Simulation summary

## B₄NbSc (P6/mmm)
WC results
remark: without LO-TO splitting
top optical phonon: 847 cm-1

## wurtzite gallium nitride (P6₃mc), (0001) in-plane biaxial strain of +1.5%
GFN1-xTB (tight binding) results
volume: 13 Å³/atom
experiment: unstrained GaN (P63mc): volume = 11.52 Å³/atom (diffraction)